First-principles data

r2SCAN gives AuTa5AsN3 (P3m1) an average volume per atom of 13 Å3/atom.
r2SCAN gives GdMg₄CuAg₄ (P4/m, no. 83) an average volume per atom of 19 Å3/atom.
r²SCAN+D4 gives N₂S₃O₅ (Cm, no. 8) a theoretical minimum direct band gap of 2.85 eV.
r2SCAN predicts that NaCaPt₂Cd (Pmmn, no. 59) has a magnetic moment per atom of 0.0 μB/atom.
the RPA on the volume (on PBEsol's orbitals) gives monoclinic Cu₂SiS₃ (Cc, no. 9) a V_RPA of 17.57 Å3/atom.
r2SCAN predicts that Re₆BeB₂ (P6₂22, no. 180) has a B0 of 379 GPa.
r2SCAN predicts that ReZn (R3̄m, no. 166) has a theoretical density of 14.49 g/cm³, a cohesive energy of 4.50 eV/atom and a DOS(EF) of 0.38 per eV per atom.
r2SCAN gives Na₃WO₄Cl (P4/nmm, no. 129) an average volume per atom of 16 Å3/atom. Experimentally, Na3WO4Cl (P4/nmm) has a volume of 16.83 Å³/atom (293 K, diffraction).
r2SCAN gives CsRh3SnS2 (R-3m) an average volume per atom of 26 Å3/atom.
r²SCAN+rVV10 gives LiCa₄B₃N₆ (Im3̄m, no. 229) a theoretical density of 2.68 g/cm³, an energy relative to competing phases of -47 meV/atom and a cohesive energy of 5.54 eV/atom. In the lab, it shows a density of 2.615 g/cm³ (cubic, X-ray density).
PBE predicts that SrZnSiO₄ (P1, no. 1) has a formation energy per atom of -2.5 eV/atom.
r²SCAN+rVV10 predicts that Cs₂CdICl₃ (P2₁/m, no. 11) has an average volume per atom of 38 Å3/atom.